Ca2MnTaO6 (P21/m) by LDA -> magnetization M 0.40 μB per atom
Zr5Sn3P (P63/mcm), Cd substituting for Sn, 1 in 12 by r²SCAN -> substitution energy 1.54 eV
Ge6STe5 (P1), P substituting for Te (site 4 of 5), 1 in 10 by r²SCAN -> substitution energy 0.68 eV
ZrTi3Te8, I substituting for Te (next to 3 Ti) in a sheet, 1 in 24 by GGA-PBEsol (remark: doubtful) -> total spin magnetic moment of the cell 0.500 μ_B, largest on-site spin moment 0.064 μ_B
TiWCo4 (P-6m2), V_Co^{0} (site 3 of 3), 36-atom cell, from the pure elements by r²SCAN (remark: doubtful: it includes the strain energy of another functional's geometry) -> defect formation energy 1.30 eV
(010) K2BC3N3 surface (Fdd2), 6.6 Å film by SevenNet-0 (machine-learned potential) -> surface energy 0.10 J/m^2
Mn4Al3 (I4/mmm) by r²SCAN -> cell volume per atom 11.8 A^3/atom
Zn2SeTe (P3m1), neutral Te-on-Se antisite, 36-atom cell, from the pure elements by r²SCAN -> defect formation energy 0.49 eV
CdHgGeTe4 (C2) by LC-ωPBE (remark: doubtful: it includes the strain energy of another functional's geometry) -> excess enthalpy over a mechanical mixture of I-42m Hg2GeTe4 and I-42m Cd2GeTe4 0.758 meV atom⁻¹
CdSn5Te6 (C2/m) by BEEF-vdW (remark: doubtful: it includes the strain energy of another functional's geometry) -> ΔHf -0.28 eV per atom
(100) Cu2GeS3 surface (Imm2), 9.4 Å film by N12 -> theoretical band gap 0.38 eV; vs observed: bulk Cu2GeS3 (Cc): band gap = 1.59 eV (exciton photoluminescence)
TiFeTe (F-43m) by HSE -> theoretical widest gap in the density of states around EF 2.034 eV, theoretical E_LUMO − E_HOMO 2.034 eV
Y2Lu2S3O4 (Amm2) by MACE-MPA-0 (machine-learned potential) -> bulk elastic modulus 92 GPa
ordered CdS0.75Se0.25 (R3m), Zn_Cd (site 1 of 8), 1 in 24 by HSE -> substitution energy -0.21 eV
ZrMoO4 (I41/amd) by GGA-PBEsol -> hole effective mass (harmonic mean over directions) 1.957 mₑ, isotropic shear modulus μ (Hill approximation) 128.2 GPa, Hill Young's modulus EH 332.5 GPa, C11 552.2 GPa, C12 126.8 GPa, C13 137.1 GPa
NbW3S6Te2 (P3m1), N_S (site 2 of 6), 1 in 18 by r2SCAN+SOC -> D(E) averaged from about 0.4 eV below to about 0.4 eV above EF 0.337 states/eV per atom
CdZn3Se2Te2 (Cm), (010) surface, 10.5 Å film by GGA-PBEsol -> electron affinity 3.87 eV
Ga4As3Sb (I-42m), neutral Ga-on-As antisite (site 1 of 2), 40-atom cell, from the pure elements by HSE (remark: doubtful: it includes the strain energy of another functional's geometry) -> defect formation energy 2.51 eV
Sc2InAl5N8 (Pm), V_Al^{0} (site 2 of 5), 32-atom cell, from the pure elements by SevenNet-l3i5+D3(BJ) (machine-learned potential) -> defect formation energy 9.39 eV
V2CS2 (R-3m) by r2SCAN+rVV10 -> D(E) averaged from about 0.4 eV below to about 0.4 eV above EF 0.357 states/eV per atom
(11-20) Hf2AlC MAX phase surface (P63/mmc), 8.1 Å film by GGA-PBEsol -> D(E) averaged from about 0.2 eV below to about 0.2 eV above EF 0.722 states/eV per atom
Mn3Si (Fm-3m) by HSE12s -> D(E) averaged from about 0.4 eV below to about 0.4 eV above EF 0.471 states/eV per atom, spin polarization near the Fermi level -60.31 %, largest on-site spin moment 4.371 μ_B; vs observed: ordered moment = 0.19 μB (DO3, for Mn, A,C site)
Ba5Zn4Cd2 (Amm2) by r²SCAN -> mean interatomic distance between cadmium and its 3 nearest neighbouring atoms 3.143 Å
RbTeS2 (P1) by r²SCAN -> ε(0) 20.9
(100) Cr4Fe surface (C2/m), 11.5 Å film by TM -> D(E) averaged from about 0.2 eV below to about 0.2 eV above EF 0.988 states/eV per atom, spin polarization near the Fermi level 27.66 %, largest on-site spin moment 1.768 μ_B
ZnPI (P21/m) by rev-vdW-DF2 (remark: doubtful) -> c-axis lattice parameter 10.68 Å
ScInGaAlO6 (R3) by MS0 -> ΔHf -2.59 eV per atom
CaPtGeSi2 (I4mm) by r²SCAN -> D(E) averaged from about 0.4 eV below to about 0.4 eV above EF 0.266 states/eV per atom
Cu2SnCl6 (R3), 2D form, 2 layers by HISS -> effective mass of electrons 0.66 mₑ
Co9B2Ge4 (I-42m), O_i^{0}, 30-atom cell by r²SCAN -> D(E) averaged from about 0.4 eV below to about 0.4 eV above EF 0.495 states/eV per atom, spin polarization near the Fermi level -25.16 %, total spin magnetic moment of the cell 14.94 μ_B, largest on-site spin moment 1.306 μ_B
(100) Mg5La2Sc surface (I4/mmm), 5.0 Å film by GGA-PBEsol (remark: doubtful: the cells may differ in a second way, such as a distortion that only some of them made, so their differences needn't come from the stated change) -> D(E) averaged from about 0.2 eV below to about 0.2 eV above EF 0.807 states/eV per atom
HfPd5Cu2 (C2/m), V_Pd^{0} (next to 4 Cu, 2 Hf and 6 Pd), 32-atom cell by HISS -> D(E) averaged from about 0.4 eV below to about 0.4 eV above EF 0.214 states/eV per atom